DFT results

[r2SCAN] LaEuOF3 (P4/nmm): density = 6.21 g/cm³, energy above competing phases = -1 meV/atom, cohesive energy = 6.06 eV/atom
[r2SCAN+U] francium sodium manganese oxide Fr2NaMnO4 (P21/m): volume = 20.0 Å³/atom
[vdW-DF-cx] CaHI (calcium hydride iodide) (P4/nmm): calculated band gap = 3.08 eV
[PBEsol] KBaPtSb (Ama2): density = 6.84 g/cm³, states at Fermi level = 0.09 per eV per atom
[r2SCAN] Li5CSe2 (C2/m): formation energy = -1.08 eV/atom
[r2SCAN] ZrMn4P2 (P42/mnm): largest atomic moment = 2.45 μB, magnetisation = 0.00 T, size of the spin polarisation at Fermi level = 0.0 %, lead of parallel spins over the best other order = -112 meV per magnetic atom
[r2SCAN] AlBN2 (I-42d): volume = 8.0 Å³/atom
[r2SCAN+U] Li2CrO3 (C2/c), gap: own, wavelength: 589, thickness: 500: calculated height of the onset of absorption above the band gap = 0.39 eV, calculated Kane energy of the transition across the least direct gap = 0.00 eV, refractive index at 589 nm = 2.24, birefringence at 589 nm = 0.384
[r2SCAN+rVV10] Cs3SbBr6 (R-3): magnetic moment = 0.00 μB/atom
[r2SCAN+U] Na6NiCl8 (Fm-3m): formation energy = -1.87 eV/atom
[r2SCAN] LiPr2S2F3 (Immm): volume = 16.3 Å³/atom
[PBE] HfIrAu intermetallic (P63/mmc): calculated band gap = 0.00 eV
[HSE06] cesium aluminum fluoride CsAl2F7 (P4/mmm): calculated least direct gap = 8.27 eV
[r2SCAN+U] lithium manganese tin oxide Li6Mn3Sn5O16 (Pc), gap: HSE06, wavelength: 589, thickness: 500: calculated Kane energy of the transition across the least direct gap = 0.00 eV
[r2SCAN+rVV10] Bi4As4Te3 (R-3m): density = 7.78 g/cm³, energy above competing phases = 81 meV/atom, cohesive energy = 2.78 eV/atom, states at Fermi level = 0.13 per eV per atom
[r2SCAN with independent particles and HSE06's gap] cesium thallium hafnium oxide CsTlHfO3 (Cmcm), gap: HSE06, wavelength: 589, thickness: 500: electronic permittivity by independent particles = 3.74
[r2SCAN+rVV10] CsAtF (I4/mmm): formation energy = -1.94 eV/atom
[r2SCAN+rVV10] cesium sodium antimonide CsNa2Sb (Fm-3m): formation energy = -0.53 eV/atom
[r2SCAN+U] Sr2FeWO6 (strontium iron tungstate) (P21/c): density = 6.69 g/cm³, energy above competing phases = -36 meV/atom
[HSE06] RbCu3I4 (P2): calculated band gap = 3.31 eV
[r2SCAN] barium lanthanum niobium oxide Ba2LaNbO6 (Fm-3m): volume = 16.4 Å³/atom [experimental value: Ba2LaNbO6 (C2/m): volume 15.61 Å³/atom (300 K, diffraction)]
[r2SCAN] silver molybdenum oxide AgMo2O6 (P4/mmm): density = 5.81 g/cm³, cohesive energy = 5.22 eV/atom, states at Fermi level = 0.17 per eV per atom
[r2SCAN] La2MnN3 (Immm): density = 6.80 g/cm³, cohesive energy = 5.52 eV/atom
[HSE06] NaTlMn2O8 (I-4): calculated least direct gap = 1.82 eV
[r2SCAN+U] thallium titanium fluoride Tl4Ti3F13 (I-4m2) (remark: the magnetic order is undecided): largest atomic moment = 0.72 μB, magnetisation = 0.10 T, lead of parallel spins over the best other order = 0.0 meV per magnetic atom
[r2SCANh] lutetium hafnium niobium oxide Lu3Hf4Nb3O20 (P-1): calculated band gap = 4.32 eV
[the learned potential PET-MAD (on structures that it relaxed and DFT didn't)] lutetium iridium boride Lu3Ir7B2 (R-3m), ion: Cu, by: interstitial: migration barrier for interstitial Cu, by a learned potential = 0.34 eV
[PBEsol+DMFT at 600 K] Mn2O3 (Cc), double counting: following, kelvin: 600: magnetic ions' share of the states at the poorer edge of that gap = 66 %
[r2SCAN] CsNaFe2O4 (C2221): density = 4.16 g/cm³, energy above competing phases = 69 meV/atom, cohesive energy = 4.52 eV/atom
[r2SCAN] MgPtH6 (Fm-3m): calculated band gap = 2.53 eV
[r2SCAN+rVV10] AsO2 (Pnma): density = 4.42 g/cm³, energy above competing phases = -5 meV/atom, cohesive energy = 4.20 eV/atom
[r2SCAN+rVV10] Cs2C7N10 (P1): shear modulus = 12 GPa, Young's modulus = 31 GPa